{"formula": "Al8P4As3Sb", "sg": "P3m1, trigonal", "xc": "r2SCAN meta-GGA", "reciprocal of the direction-averaged inverse hole effective mass [m_0]": 0.293}
{"formula": "AgSn", "sg": "Pmma, orthorhombic", "xc": "DFT (PBEsol)", "cell volume per atom [Å³/atom]": 21.1}
{"formula": "Sc4Zr2In2ON", "sg": "I4/mmm, tetragonal", "xc": "PBEsol+SOC", "calculated bandgap [eV]": 0.00}
{"formula": "Pb3CdSe3Te", "sg": "R3m, rhombohedral", "xc": "r2SCAN+rVV10", "reciprocal of the direction-averaged inverse hole effective mass [m_0]": 0.300}
{"formula": "PtPdSi", "sg": "P4/nmm, tetragonal", "xc": "optB86b-vdW", "cell volume per atom [Å³/atom]": 14.7}
{"formula": "CoMoF6", "sg": "R-3, rhombohedral", "xc": "DFT-LDA", "remark": "not the ground state; doubtful: it relaxed to a cell whose proportions differ from the given one's by over 8%", "net magnetic moment μ [μB per atom]": 0.12}
{"formula": "Ti2Sn3S7Se3", "sg": "P3m1", "xc": "rVV10", "heat of formation [eV/atom]": -0.76}
{"formula": "LiMgInO3", "sg": "Imm2, orthorhombic", "xc": "r2SCAN meta-GGA", "remark": "doubtful", "reciprocal of the direction-averaged inverse hole effective mass [m_0]": 1.159}
{"formula": "θ-Al2O3", "case": "under biaxial strain of +2% in the (001) plane, other dimensions fixed", "xc": "r2SCAN meta-GGA", "remark": "without LO-TO splitting", "highest phonon wavenumber at q = 0 (without LO–TO splitting) [cm^-1]": 818, "experiment": "unstrained Al2O3 (corundum, R-3c): highest zone-centre phonon 751 cm⁻¹ (ceramic, Raman backscattering)"}
{"formula": "NaBaTa2O6", "sg": "P4/mmm, tetragonal", "xc": "DFT (PBEsol)", "K_0 [GPa]": 200}
{"formula": "SrPtP", "sg": "P-6m2", "xc": "LAK", "electronic DOS in a window of about ±0.2 eV centered on the Fermi energy [states/eV per atom]": 0.396, "average electron speed at the Fermi level [10⁵ m/s]": 6.975}
{"formula": "ScRhGe", "sg": "P-62m, hexagonal", "xc": "PBEsol+DMFT", "largest persistent d-electron local moment in the paramagnet [μB]": 0.025, "highest instantaneous on-site magnetic moment of the d electrons [μB]": 1.204, "quasiparticle mass renormalization": 1.055}
{"formula": "Pb5SnSe3Te3", "sg": "P3m1, trigonal", "xc": "PET-MAD-S 1.6 (machine-learned potential)", "remark": "without LO-TO splitting", "highest phonon wavenumber at q = 0 (without LO–TO splitting) [cm^-1]": 151}
{"formula": "MgScMoO4", "sg": "Imma, orthorhombic", "xc": "HSE06 hybrid DFT", "cell volume per atom [Å³/atom]": 11.3}
{"formula": "Ga2AlBAs4", "sg": "R3m", "xc": "DFT (PBEsol)", "K_0 [GPa]": 79}
{"formula": "SrYAu2Cu2", "sg": "P-3m1, trigonal", "xc": "DFT (PBEsol)", "remark": "without LO-TO splitting", "highest phonon wavenumber at q = 0 (without LO–TO splitting) [cm^-1]": 180}